First-principles data

| Formula | Space group | Case | Theory | Remark | Result | experiment |
|---|---|---|---|---|---|---|
| Sr2AlAsO6 | Fm-3m, No. 225 | - | r²SCAN | - | average volume per atom 10.7 Å³/atom | - |
| K2NiC25N(PF6)F4 | P1, No. 1 | - | HSE06 | - | calculated E_gap 0.31 eV | - |
| Cu2SiO4 | I41/amd, No. 141 | double counting: following, bands: pbesol, kelvin: 600 | PBEsol+DMFT at 600 K, paramagnetic | - | max. long-lived local moment m_z (DMFT, PM phase) 0.90 μB; largest DMFT instantaneous on-site magnetic moment (z component) 0.94 μB | - |
| Si2CO2 | C2, No. 5 | - | r2SCAN+rVV10 | - | density 2.91 g/cm³; decomposition energy ΔE_d (compound minus competing phases) 83 meV per atom; atomization energy per atom 6.49 eV atom⁻¹ | - |
| ZrNbGe | I4/mmm | - | r²SCAN | - | net magnetization 0.00 μ_B/atom | - |
| titanium(IV) oxide | Fd-3m, No. 227 | no spin | r2SCAN+U | - | average volume per atom 24.4 Å³/atom | TiO2 (P42/mnm): volume = 10.39 Å³/atom (diffraction) |
| V7O12 | R3c | - | r2SCAN+U | - | formation energy from the elements -2.45 eV atom⁻¹ | - |
| Ta2O2N | C2221, No. 20 | - | r²SCAN | - | net magnetization 0.00 μ_B/atom | - |
| HfMo3O6 | P2/m | - | r²SCAN | the magnetic order is undecided | maximum magnetic moment on an individual atom 0.26 μB; saturation magnetic polarisation J_s 0.02 T; absolute DOS spin polarization at E_F 46 %; energy gain of the FM state over the most stable alternative spin configuration -1 meV per magnetic atom | - |
| AlHTe | C2/m | - | r2SCAN+rVV10 | - | formation energy from the elements -0.31 eV atom⁻¹ | - |
| NaFe4As12 | Im-3 | - | r²SCAN | - | rigidity modulus 79 GPa; modulus of elasticity in tension 189 GPa | - |
| AgSbTe3 | P-1 | - | r2SCAN+rVV10 | - | average volume per atom 29.4 Å³/atom | - |
| Ba2PdO3 | Immm, No. 71 | - | r²SCAN | - | net magnetization 0.00 μ_B/atom | - |
| WBeB | P63/mmc, No. 194 | - | r2SCAN, Reuss's bound at 300 K | - | B_R (300 K, r2SCAN) 275.3 GPa | - |
| Co2Ni | Immm, No. 71 | - | PBEsol+DMFT at 600 K with a fixed double counting | - | share of the density of states projected onto magnetic ions at the poorer gap edge in dynamical mean-field theory (0 if there is no gap or a wide band sets it) 0.00 % | - |
| AuIn3As2Te2 | P-42m, No. 111 | - | r²SCAN | - | net magnetization 0.00 μ_B/atom | - |